wurtzite AlSb in P63mc, No. 186, [1-100]–[0001] shear strain: +1.5%
functional: PBEsol
remark: without LO-TO splitting
ω_max(Γ): 319 cm-1
experiment: unstrained AlSb (F-43m): highest zone-centre phonon = 319 cm⁻¹ (infrared reststrahlen reflectivity)

ordered Sn0.5Ge0.3Si0.2 in Cm, No. 8
functional: PET-OMat-S (machine-learned potential)
remark: without LO-TO splitting
ω_max(Γ): 340 cm-1

La2MgS4 in Fd-3m, No. 227, 3 GPa
functional: PBEsol
remark: without LO-TO splitting
ω_max(Γ): 319 cm-1

Ag2TaAsO6 in R-3
functional: MACE-MPA-0 (machine-learned potential)
remark: without LO-TO splitting
ω_max(Γ): 761 cm-1

HfSSe in P3m1, No. 156, (0001) plane strained biaxially by +1%, remaining dimensions unchanged
functional: PBE+D3(BJ)
remark: without LO-TO splitting
ω_max(Γ): 297 cm-1

Mg2HgZnO4 in P4mm
functional: SevenNet-l3i5 (machine-learned potential)
remark: without LO-TO splitting
ω_max(Γ): 542 cm-1

gamma-CuTi, 4 GPa
functional: EAM (force field)
remark: without LO-TO splitting
ω_max(Γ): 284 cm-1

ordered W0.5Mo0.5Se2, two-dimensional crystal, strained +1% along both in-plane axes
functional: PBEsol
remark: without LO-TO splitting
ω_max(Γ): 340 cm-1